{"formula": "Ir₈K₂₄O₃₃", "sg": "#42", "xc": "DFT (r2SCAN)", "atomic volume [Å³ per atom]": 17.6}
{"formula": "Si₄O₇", "sg": "#145", "xc": "hybrid DFT (HSE06)", "net magnetic moment μ [Bohr magnetons per atom]": 0.00}
{"formula": "ScNa₃Cl₆", "sg": "#1", "xc": "r2SCAN+rVV10", "net magnetic moment μ [Bohr magnetons per atom]": 0.00}
{"formula": "Ba2Y2Sc6Zn2In2O3", "sg": "I4/mmm", "xc": "DFT (r2SCAN)", "remark": "the magnetic order is undecided", "net magnetic moment μ [Bohr magnetons per atom]": 0.11}
{"formula": "MgFe₂O₄ (magnesium ferrite)", "sg": "#166", "xc": "r2SCAN+U", "modulus of rigidity [GPa]": 46, "modulus of elasticity [GPa]": 124, "expt.": "MgFe2O4 (alloy, Fd-3m): shear modulus 80.1 GPa (ultrasonics at 300 MPa)"}
{"formula": "KC₃ON₄H", "sg": "#14", "xc": "DFT (r2SCAN)", "energy relative to competing phases [meV atom⁻¹]": 40}
{"formula": "YThSi2", "sg": "Cmcm", "case": "(021) surface", "xc": "DFT (r2SCAN)", "remark": "on (021), next to Si, Th and Y", "r2SCAN N₂* dissociation barrier [eV]": 0.45, "N₂ dissociated-state energy with the fragments next to each other (r2SCAN meta-GGA) [eV]": -2.03}
{"formula": "Sc₂AuAgO₄", "sg": "#59", "xc": "DFT (r2SCAN)", "K0 [GPa]": 142}
{"formula": "ThSiC₂", "sg": "#61", "xc": "hybrid DFT (HSE06)", "calculated bandgap [eV]": 1.18}
{"formula": "TaCo₂SbO₆", "sg": "#147", "case": "scheme: MBD-FI, parts: layers", "xc": "HSE06 without dispersion (on r2SCAN+U+rVV10's structures)", "exfoliation energy per unit area from dispersion-uncorrected HSE06 [meV Å⁻²]": -2.9}
{"formula": "AlCoY", "sg": "#62", "xc": "DFT-PBEsol", "modulus of rigidity [GPa]": 38, "modulus of elasticity [GPa]": 102}
{"formula": "Cr₆InTe₈", "sg": "#164", "case": "Hᵢ center", "xc": "DFT (r2SCAN)", "binding energy of a single interstitial H atom [eV]": -1.01, "relaxation volume of one H interstitial [Å³]": 7.9, "change in total magnetic moment of the cell on adding one H atom [μB]": -0.85}
{"formula": "ScAlB₂O₆", "sg": "#148", "xc": "hybrid DFT (HSE06)", "calculated smallest direct gap [eV]": 6.75}
{"formula": "A15 AuZr₃(210) slab", "xc": "DFT (r2SCAN)", "work function φ [eV]": 3.70}
{"formula": "Be₄Si₃BC₃N(011̄1) slab", "sg": "#156", "xc": "DFT (r2SCAN)", "remark": "may be polar", "surface formation energy [J/m^2]": 2.19}
{"formula": "Al₂NiGeO₆", "sg": "#146", "xc": "PBE0", "calculated bandgap [eV]": 6.29}
{"formula": "PbPd₃Mn₂", "sg": "#47", "xc": "DFT (r2SCAN)", "atomic volume [Å³ per atom]": 16.8}
{"formula": "Ca4Bi2O", "sg": "I-42d", "xc": "DFT (r2SCAN)", "heat of formation [eV/atom]": -1.53}
{"formula": "NaSr5GeSe5", "sg": "C2", "case": "no spin", "xc": "DFT (r2SCAN)", "heat of formation [eV/atom]": -1.97}
{"formula": "W₃IrYSe₁₂", "sg": "#146", "xc": "HSE06+D3", "atomic volume [Å³ per atom]": 28.7}
{"formula": "Re₅Nb₃Ta₂(215) slab", "sg": "#123", "xc": "DFT (r2SCAN)", "surface formation energy [J/m^2]": 3.47}
{"formula": "Fe₁₁YSi", "sg": "#129", "xc": "DFT-PBEsol", "remark": "the magnetic order is undecided", "maximum on-site magnetic moment [μB]": 2.17, "saturation magnetisation μ_0M_s [T]": 1.51, "abs(P(EF)) [%]": 52, "lowest energy among non-FM spin configurations, referenced to FM [meV per magnetic atom]": 0.0}
{"formula": "Hf₃GeSi₂O₁₂", "sg": "#15", "xc": "DFT (r2SCAN)", "net magnetic moment μ [Bohr magnetons per atom]": 0.00}
{"formula": "K23In(CN2)12", "sg": "P1", "xc": "B3LYP", "net magnetic moment μ [Bohr magnetons per atom]": 0.00}
{"formula": "Ca9Sc2O12", "sg": "C2/m", "xc": "hybrid DFT (HSE06)", "atomic volume [Å³ per atom]": 13.5}
{"formula": "Sc₂Si₂Te₃Se₂S", "sg": "#1", "xc": "r2SCAN+rVV10", "modulus of rigidity [GPa]": 17, "modulus of elasticity [GPa]": 43}
{"formula": "SrGe₆N₈", "sg": "#44", "xc": "hybrid DFT (HSE06)", "calculated bandgap [eV]": 4.18}
{"formula": "Tb₈Ag₈LiRb₁₅Cl₄₈", "sg": "#42", "xc": "r2SCAN+rVV10", "calculated density [g/cc]": 3.61, "energy relative to competing phases [meV atom⁻¹]": 41}
{"formula": "Li2ZnSnS4", "sg": "C2/m", "xc": "r2SCAN+rVV10", "atomic volume [Å³ per atom]": 21.7}
{"formula": "NbSb₃O₈", "sg": "#2", "xc": "DFT (r2SCAN)", "net magnetic moment μ [Bohr magnetons per atom]": 0.00}
{"formula": "SnGeO₃", "sg": "#148", "xc": "DFT (r2SCAN)", "atomic volume [Å³ per atom]": 15.4}
{"formula": "HfLa₂CaO₆", "sg": "#14", "xc": "hybrid DFT (HSE06)", "calculated bandgap [eV]": 6.37}